Relaxed structures from a DFT study of K on Pb's site in PbS (Fm-3m)

They can include metastable forms and reference structures, such as a clean host or a free molecule. Learned potentials proposed many of the starting structures, and made any amorphous part.

A periodic cell (KPb26S27, charge -1), relaxed in r2SCAN+rVV10:
54
Lattice="8.9129 0 -8.9129 0 8.9129 -8.9129 8.9129 8.9129 0" pbc="T T T"
S 11.883 11.889 -14.862
S 14.846 14.842 -14.852
S 8.903 8.911 -14.78
Pb 5.954 5.946 -11.875
S 8.92 5.921 -11.902
Pb 11.891 5.955 -11.878
S 5.946 8.914 -11.888
Pb 8.906 8.917 -11.884
S 11.92 8.915 -11.926
Pb 5.956 11.882 -11.876
S 8.923 11.908 -11.897
Pb 11.882 11.876 -11.884
S 14.856 11.894 -11.889
S 11.891 14.843 -11.904
Pb 8.922 14.869 -11.863
Pb 5.961 2.96 -8.917
S 8.914 3.06 -8.918
S 5.936 5.924 -8.913
Pb 8.919 5.935 -8.91
S 11.893 5.918 -8.929
S 3.055 8.91 -8.933
Pb 5.943 8.912 -8.924
S 8.912 8.917 -8.914
Pb 11.887 8.914 -8.908
S 14.777 8.916 -8.906
S 5.937 11.907 -8.909
Pb 8.918 11.896 -8.919
S 11.891 11.901 -8.928
S 8.913 14.762 -8.925
Pb 5.968 14.87 -8.908
Pb 11.87 14.869 -8.916
Pb 8.913 2.962 -5.965
S 2.97 5.928 -5.95
Pb 11.88 5.947 -5.952
Pb 2.962 8.913 -5.963
Pb 14.874 8.912 -5.964
Pb 11.878 11.88 -5.958
Pb 8.916 14.867 -5.965
S 5.935 2.984 -5.939
S 8.905 5.92 -5.939
Pb 5.952 5.954 -5.944
S 5.912 8.916 -5.915
Pb 8.923 8.912 -5.945
S 11.881 8.911 -5.948
Pb 5.944 11.877 -5.947
S 8.907 11.9 -5.941
S 8.93 8.91 -3.06
Pb 0.001 2.956 -2.956
S 2.983 2.983 -2.992
S 5.946 5.934 -2.978
Pb 5.96 8.917 -2.958
Pb 11.868 8.911 -2.955
Pb 2.953 2.958 -0.005
K 8.917 8.909 -0.011

A periodic cell (KPb26S27, charge +1), relaxed in r2SCAN+rVV10 with forces of up to 0.11 eV/Å left:
54
Lattice="8.9129 0 -8.9129 0 8.9129 -8.9129 8.9129 8.9129 0" pbc="T T T"
Pb 11.928 11.92 -17.815
S 8.197 8.915 -15.615
Pb 11.856 8.913 -14.842
S 11.839 11.893 -14.849
Pb 14.79 11.954 -14.793
S 14.787 14.841 -14.79
S 8.902 5.928 -11.903
Pb 11.866 5.92 -11.872
Pb 8.999 8.914 -11.933
S 11.894 8.913 -11.897
Pb 14.832 8.913 -11.862
S 8.903 11.905 -11.901
Pb 11.867 11.907 -11.871
Pb 17.81 11.926 -11.934
S 11.875 14.88 -11.879
Pb 5.948 5.9 -11.814
Pb 5.951 11.925 -11.814
S 14.848 11.888 -11.837
S 5.947 8.91 -11.616
S 9.255 8.913 -9.257
Pb 8.951 5.898 -8.962
Pb 11.927 8.912 -9.006
Pb 8.955 11.928 -8.959
S 8.918 3.088 -8.921
Pb 3.014 5.901 -8.904
S 5.946 5.864 -8.858
S 11.897 5.92 -8.906
S 11.899 11.9 -8.904
S 5.943 11.97 -8.857
S 8.918 14.739 -8.92
Pb 6.019 14.84 -8.852
Pb 6.029 2.983 -8.846
S 3.353 8.908 -8.833
Pb 6.05 8.914 -8.826
S 15.615 8.912 -8.199
Pb 8.816 8.912 -6.053
Pb 8.845 2.987 -6.027
Pb 11.807 5.9 -5.957
Pb 11.808 11.927 -5.956
Pb 8.839 14.843 -6.036
S 5.876 2.986 -5.877
S 2.921 5.94 -5.938
Pb 5.873 5.873 -5.884
S 8.855 5.858 -5.947
S 11.608 8.917 -5.945
S 8.857 11.962 -5.949
S 5.664 8.913 -5.67
Pb 14.522 8.913 -5.615
S 8.832 8.919 -3.355
S 2.963 2.946 -2.966
Pb 8.895 5.907 -3.023
Pb 11.885 8.913 -2.982
S 5.934 5.933 -2.928
K 0.465 0 -0.466

A periodic cell (KPb63S64, charge -1), relaxed in r2SCAN+rVV10:
128
Lattice="-11.8838 0 11.8838 0 11.8838 11.8838 -11.8838 11.8838 0" pbc="T T T"
K 0.001 0.001 -0.001
Pb -2.95 2.953 0.003
Pb -5.941 5.943 0.002
Pb -8.931 8.932 0
Pb -2.95 0.002 2.954
S -2.971 2.972 2.973
Pb -0.001 2.952 2.951
S -5.941 5.943 2.974
Pb -11.883 8.934 2.952
S -8.911 8.912 2.972
Pb -8.933 11.884 2.952
S -11.889 11.885 3.066
Pb -5.941 0.001 5.944
S -5.941 2.974 5.943
Pb -11.883 5.942 5.943
S -8.91 5.943 5.943
Pb -5.941 5.944 5.943
S -2.971 5.942 5.944
Pb 0.001 5.943 5.944
Pb -14.848 8.918 5.942
S -11.882 8.905 5.942
Pb -8.916 8.92 5.941
S -5.941 8.913 5.943
S -14.86 11.885 5.944
Pb -11.881 11.884 5.934
S -8.902 11.884 5.94
Pb -5.941 11.885 5.943
Pb -8.916 14.85 5.941
Pb -14.85 14.851 5.941
S -11.883 14.864 5.943
Pb -8.93 0 8.932
Pb -11.881 2.953 8.934
S -8.911 2.971 8.913
Pb -14.848 5.942 8.92
S -11.882 5.941 8.909
Pb -8.917 5.939 8.919
S -5.94 5.942 8.913
Pb -17.826 8.918 8.92
S -14.856 8.912 8.911
Pb -11.882 8.919 8.922
S -8.907 8.909 8.911
Pb -5.937 8.919 8.919
S -2.968 8.913 8.916
S -17.824 11.885 8.908
Pb -14.851 11.884 8.918
S -11.883 11.884 8.929
Pb -8.918 11.885 8.921
S -5.937 11.885 8.904
Pb -2.95 11.884 8.934
Pb -5.939 14.85 8.918
Pb -17.827 14.851 8.919
S -14.857 14.858 8.911
Pb -11.882 14.851 8.921
S -8.909 14.86 8.91
Pb -14.848 17.828 8.92
S -11.882 17.827 8.909
Pb -8.917 17.829 8.919
Pb -11.881 20.816 8.936
Pb -8.933 2.953 11.883
S -11.883 3.07 11.885
S -14.859 5.942 11.886
Pb -11.883 5.934 11.884
S -8.907 5.941 11.885
Pb -5.941 5.943 11.886
S -17.825 8.905 11.886
Pb -14.846 8.919 11.886
S -11.883 8.925 11.884
Pb -8.918 8.919 11.884
S -5.94 8.906 11.886
S -20.701 11.884 11.878
Pb -17.832 11.884 11.886
S -14.837 11.885 11.884
Pb -11.883 11.885 11.885
S -8.928 11.884 11.885
Pb -5.933 11.885 11.883
S -3.065 11.885 11.891
S -11.883 14.843 11.884
Pb -8.92 14.85 11.883
S -17.826 14.864 11.885
Pb -14.847 14.85 11.886
S -5.941 14.864 11.885
S -14.859 17.828 11.886
Pb -11.882 17.835 11.884
S -8.907 17.827 11.885
S -11.883 20.699 11.883
Pb -14.832 20.817 11.887
Pb -11.883 8.919 14.85
Pb -14.847 11.885 14.849
S -11.882 11.884 14.839
Pb -11.885 14.85 14.848
Pb -14.85 5.94 14.851
S -11.883 5.941 14.861
Pb -8.917 5.942 14.851
Pb -17.826 8.919 14.852
S -14.857 8.91 14.861
S -8.909 8.912 14.859
Pb -5.939 8.918 14.852
S -17.828 11.885 14.866
Pb -8.915 11.884 14.852
S -5.942 11.885 14.862
S -20.796 14.857 14.855
Pb -17.827 14.851 14.852
S -14.858 14.86 14.86
S -8.909 14.857 14.859
Pb -5.939 14.852 14.851
S -17.825 17.827 14.858
Pb -14.849 17.829 14.852
S -11.883 17.827 14.861
Pb -8.917 17.827 14.85
S -14.854 20.798 14.858
Pb -14.849 8.919 17.831
S -11.882 8.905 17.827
Pb -8.916 8.918 17.829
S -14.863 11.885 17.83
Pb -11.884 11.884 17.835
S -8.906 11.885 17.825
S -17.825 14.857 17.827
Pb -14.85 14.851 17.829
S -11.883 14.864 17.826
Pb -8.917 14.851 17.829
S -20.794 17.826 17.826
Pb -17.825 17.825 17.827
S -14.855 17.827 17.828
S -17.824 20.796 17.828
S -11.876 11.884 20.702
S -14.854 14.857 20.799
S -17.824 17.827 20.797
S -20.794 20.798 20.797

A periodic cell (KPb26S27, charge -1), relaxed in HSE06:
54
Lattice="8.9129 0 -8.9129 0 8.9129 -8.9129 8.9129 8.9129 0" pbc="T T T"
S 11.882 11.889 -14.865
S 14.845 14.846 -14.853
S 8.898 8.911 -14.753
Pb 5.956 5.947 -11.876
S 8.919 5.921 -11.899
Pb 11.888 5.952 -11.878
S 5.944 8.914 -11.89
Pb 8.904 8.914 -11.879
S 11.924 8.913 -11.928
Pb 5.954 11.882 -11.877
S 8.922 11.907 -11.896
Pb 11.882 11.876 -11.883
S 14.86 11.893 -11.887
S 11.893 14.845 -11.903
Pb 8.922 14.868 -11.866
Pb 5.962 2.959 -8.914
S 8.914 3.093 -8.919
S 5.937 5.923 -8.915
Pb 8.918 5.944 -8.913
S 11.89 5.917 -8.929
S 3.08 8.909 -8.935
Pb 5.953 8.913 -8.927
S 8.915 8.913 -8.918
Pb 11.878 8.915 -8.905
S 14.75 8.915 -8.903
S 5.938 11.908 -8.912
Pb 8.918 11.884 -8.916
S 11.89 11.902 -8.928
S 8.912 14.733 -8.923
Pb 5.967 14.868 -8.91
Pb 11.871 14.868 -8.917
Pb 5.966 0.001 -5.966
Pb 8.913 2.959 -5.963
S 2.967 5.931 -5.954
Pb 11.88 5.947 -5.951
Pb 2.961 8.914 -5.96
Pb 8.927 8.914 -5.955
Pb 5.948 11.875 -5.95
Pb 11.877 11.88 -5.955
Pb 8.916 14.868 -5.96
S 5.934 2.982 -5.938
S 8.906 5.917 -5.944
Pb 5.953 5.953 -5.945
S 5.906 8.914 -5.911
S 11.885 8.909 -5.948
S 8.908 11.903 -5.943
S 8.931 8.913 -3.083
Pb 2.952 0 -2.954
Pb 0.004 2.959 -2.958
S 2.982 2.981 -2.988
S 5.945 5.935 -2.975
Pb 5.96 8.915 -2.96
Pb 2.955 2.959 -0.005
K 8.915 8.913 -0.004

A periodic cell (KPb26S27, net moment 1 μB), relaxed in HSE06:
54
Lattice="8.9129 0 -8.9129 0 8.9129 -8.9129 8.9129 8.9129 0" pbc="T T T"
Pb 14.88 14.883 -17.819
Pb 8.926 5.971 -14.858
Pb 8.913 11.86 -14.872
S 11.892 11.897 -14.861
S 14.858 14.836 -14.865
S 8.906 8.91 -14.758
Pb 11.896 14.87 -14.849
S 8.91 5.909 -11.892
Pb 5.956 5.956 -11.879
Pb 11.895 5.96 -11.875
S 5.951 8.914 -11.887
Pb 8.9 8.913 -11.893
S 11.929 8.914 -11.929
Pb 5.945 11.871 -11.891
S 8.913 11.917 -11.893
Pb 11.88 11.868 -11.886
S 14.854 11.904 -11.892
S 11.883 14.834 -11.892
Pb 8.926 14.885 -11.861
S 8.912 3.105 -8.922
S 5.945 5.912 -8.925
Pb 8.925 5.95 -8.906
S 11.891 5.904 -8.92
Pb 2.97 5.973 -8.906
K 0.004 8.913 -8.913
S 3.074 8.91 -8.931
Pb 5.942 8.914 -8.931
S 8.917 8.914 -8.909
Pb 11.893 8.916 -8.903
S 14.762 8.915 -8.902
Pb 2.96 11.861 -8.917
S 5.94 11.919 -8.924
Pb 8.914 11.88 -8.918
S 11.886 11.911 -8.918
Pb 14.869 11.857 -8.917
S 8.919 14.722 -8.918
Pb 5.97 0.002 -5.967
Pb 2.966 8.916 -5.953
Pb 5.948 11.869 -5.951
S 5.947 2.993 -5.948
S 2.977 5.919 -5.949
S 8.918 5.906 -5.945
Pb 5.957 5.961 -5.938
S 5.911 8.914 -5.911
Pb 8.93 8.917 -5.939
S 11.888 8.909 -5.95
S 8.921 11.913 -5.947
Pb 11.885 11.878 -5.947
S 8.936 8.912 -3.065
S 2.975 2.991 -2.978
S 5.94 5.922 -2.981
Pb 5.955 8.913 -2.962
Pb 8.914 11.854 -2.963
Pb 2.948 0.001 -2.947

A periodic cell (KPb26S27, charge +1), relaxed in HSE06 with forces of up to 0.11 eV/Å left:
54
Lattice="8.9129 0 -8.9129 0 8.9129 -8.9129 8.9129 8.9129 0" pbc="T T T"
S 8.197 8.915 -15.621
S 11.846 11.901 -14.846
Pb 14.789 11.96 -14.792
S 14.79 14.832 -14.791
S 8.902 5.921 -11.892
Pb 9.004 8.913 -11.92
S 11.888 8.913 -11.89
S 8.904 11.913 -11.892
Pb 11.868 11.92 -11.874
Pb 17.811 11.927 -11.938
S 11.876 14.871 -11.879
Pb 5.942 5.897 -11.819
Pb 5.944 11.929 -11.819
S 14.845 11.895 -11.844
S 5.916 8.909 -11.628
S 9.237 8.913 -9.24
Pb 8.952 5.888 -8.962
Pb 11.915 8.913 -9.011
Pb 8.955 11.939 -8.959
S 8.906 3.103 -8.909
Pb 3.016 5.899 -8.905
S 5.93 5.857 -8.863
S 11.89 5.913 -8.906
Pb 3.018 11.922 -8.903
S 11.89 11.907 -8.905
S 5.926 11.977 -8.862
S 8.907 14.724 -8.908
Pb 6.031 14.83 -8.852
Pb 6.04 2.994 -8.845
S 3.339 8.908 -8.826
Pb 6.02 8.913 -8.849
S 15.619 8.912 -8.2
Pb 8.844 2.997 -6.038
Pb 11.813 5.896 -5.952
Pb 8.84 8.913 -6.023
Pb 8.838 14.832 -6.048
S 5.878 2.995 -5.878
S 2.929 5.932 -5.935
Pb 5.872 5.867 -5.883
S 8.861 5.851 -5.929
Pb 2.975 8.912 -5.947
S 11.62 8.918 -5.915
Pb 11.813 11.93 -5.95
S 8.862 11.969 -5.933
S 5.689 8.913 -5.694
Pb 14.538 8.913 -5.633
S 8.826 8.919 -3.341
S 2.964 2.955 -2.965
Pb 2.954 5.907 -2.962
Pb 8.896 5.905 -3.027
Pb 5.936 8.914 -2.981
Pb 11.889 8.913 -2.989
S 5.932 5.926 -2.934
K 9.374 8.913 -0.463

A periodic cell (KPb26S27, charge -1), relaxed in DD-RSH-CAM:
54
Lattice="8.9129 0 -8.9129 0 8.9129 -8.9129 8.9129 8.9129 0" pbc="T T T"
S 11.881 11.89 -14.865
S 14.844 14.845 -14.853
S 8.898 8.91 -14.758
Pb 5.956 5.947 -11.876
S 8.919 5.919 -11.898
Pb 11.888 5.952 -11.879
S 5.944 8.914 -11.89
Pb 8.905 8.914 -11.878
S 11.926 8.913 -11.929
Pb 5.954 11.883 -11.878
S 8.922 11.909 -11.896
Pb 11.883 11.877 -11.884
S 14.86 11.894 -11.886
S 11.893 14.844 -11.904
Pb 8.923 14.869 -11.865
Pb 5.963 2.959 -8.914
S 8.914 3.09 -8.919
S 5.936 5.921 -8.915
Pb 8.918 5.944 -8.914
S 11.891 5.915 -8.929
S 3.075 8.909 -8.936
Pb 5.954 8.913 -8.926
S 8.915 8.913 -8.919
Pb 11.877 8.915 -8.906
S 14.754 8.916 -8.903
S 5.937 11.91 -8.912
Pb 8.917 11.883 -8.916
S 11.89 11.904 -8.928
S 8.912 14.736 -8.923
Pb 5.968 14.869 -8.909
Pb 11.871 14.869 -8.917
Pb 5.966 0.001 -5.966
Pb 8.912 2.958 -5.964
S 2.967 5.93 -5.954
Pb 11.881 5.946 -5.951
Pb 2.959 8.914 -5.962
Pb 8.926 8.915 -5.956
Pb 11.877 11.88 -5.955
Pb 8.916 14.868 -5.961
S 5.933 2.983 -5.938
S 8.906 5.915 -5.944
Pb 5.952 5.952 -5.944
S 5.905 8.914 -5.91
S 11.885 8.909 -5.947
Pb 5.948 11.876 -5.95
S 8.908 11.905 -5.943
S 8.932 8.914 -3.078
Pb 2.953 0 -2.954
Pb 0.005 2.958 -2.957
S 2.983 2.982 -2.989
S 5.945 5.934 -2.975
Pb 5.961 8.915 -2.959
Pb 2.954 2.958 -0.006
K 8.915 8.913 -0.004

A periodic cell (KPb26S27, net moment 1 μB), relaxed in DD-RSH-CAM:
54
Lattice="8.9129 0 -8.9129 0 8.9129 -8.9129 8.9129 8.9129 0" pbc="T T T"
Pb 14.882 14.885 -17.819
Pb 8.926 5.972 -14.86
Pb 8.913 11.858 -14.873
S 11.892 11.9 -14.86
S 14.857 14.834 -14.864
S 8.906 8.91 -14.766
S 8.91 5.905 -11.894
Pb 5.956 5.957 -11.879
Pb 11.894 5.961 -11.875
S 5.949 8.914 -11.889
Pb 8.902 8.913 -11.892
S 11.932 8.914 -11.932
Pb 5.945 11.87 -11.891
S 8.913 11.922 -11.895
Pb 11.88 11.868 -11.885
S 14.854 11.907 -11.892
S 11.883 14.831 -11.892
Pb 8.926 14.886 -11.86
S 8.912 3.099 -8.922
S 5.943 5.908 -8.925
Pb 8.925 5.95 -8.907
S 11.893 5.9 -8.92
Pb 2.968 5.974 -8.907
K 0.004 8.913 -8.913
S 3.066 8.91 -8.931
Pb 5.943 8.914 -8.93
S 8.917 8.914 -8.909
Pb 11.892 8.916 -8.904
S 14.769 8.915 -8.902
Pb 2.958 11.859 -8.918
S 5.939 11.923 -8.924
Pb 8.914 11.88 -8.918
S 11.888 11.915 -8.918
Pb 14.871 11.855 -8.917
S 8.919 14.728 -8.918
Pb 5.971 0.002 -5.968
Pb 2.963 8.916 -5.955
Pb 5.949 11.868 -5.952
S 5.946 2.996 -5.947
S 2.977 5.916 -5.949
S 8.918 5.901 -5.943
Pb 5.957 5.962 -5.939
Pb 11.896 5.958 -5.937
S 5.908 8.914 -5.908
Pb 8.929 8.917 -5.939
S 11.89 8.909 -5.948
S 8.921 11.918 -5.945
Pb 11.884 11.876 -5.947
S 8.936 8.912 -3.058
S 2.976 2.994 -2.979
S 5.939 5.919 -2.981
Pb 5.958 8.913 -2.96
Pb 8.914 11.852 -2.962
Pb 2.947 0.001 -2.946

A periodic cell (KPb26S27, charge +1), relaxed in DD-RSH-CAM:
54
Lattice="8.9129 0 -8.9129 0 8.9129 -8.9129 8.9129 8.9129 0" pbc="T T T"
Pb 11.936 11.929 -17.813
S 8.188 8.916 -15.617
S 11.844 11.9 -14.846
Pb 14.788 11.959 -14.791
S 14.788 14.833 -14.79
S 8.905 5.922 -11.896
Pb 9.004 8.914 -11.897
S 11.892 8.913 -11.894
S 8.906 11.912 -11.896
Pb 11.867 11.92 -11.872
Pb 17.809 11.936 -11.943
S 11.874 14.879 -11.878
Pb 5.946 5.9 -11.812
Pb 5.949 11.926 -11.812
S 14.845 11.894 -11.84
S 5.927 8.909 -11.631
S 9.225 8.913 -9.229
Pb 8.954 5.9 -8.964
Pb 11.893 8.913 -9.012
Pb 8.957 11.927 -8.962
S 8.911 3.118 -8.913
Pb 3.022 5.891 -8.902
S 5.94 5.861 -8.857
S 11.893 5.915 -8.909
Pb 6.022 8.914 -8.853
S 11.894 11.906 -8.907
S 5.936 11.973 -8.856
S 8.911 14.709 -8.912
Pb 6.037 3 -8.841
S 3.341 8.908 -8.829
Pb 6.026 14.824 -8.848
S 15.616 8.911 -8.192
Pb 8.841 3.003 -6.034
Pb 11.806 5.9 -5.956
Pb 8.844 8.913 -6.026
Pb 11.806 11.928 -5.954
Pb 8.834 14.827 -6.044
S 5.876 2.994 -5.877
S 2.926 5.933 -5.934
Pb 5.871 5.868 -5.882
S 8.856 5.855 -5.94
Pb 2.986 8.912 -5.93
S 11.623 8.918 -5.927
S 8.857 11.964 -5.944
S 5.702 8.914 -5.707
Pb 14.54 8.913 -5.635
S 8.829 8.92 -3.342
S 2.962 2.948 -2.964
Pb 2.953 5.907 -2.96
Pb 8.893 5.897 -3.032
Pb 5.92 8.914 -2.992
Pb 11.9 8.913 -2.998
S 5.931 5.927 -2.933
K 0.456 0 -0.458
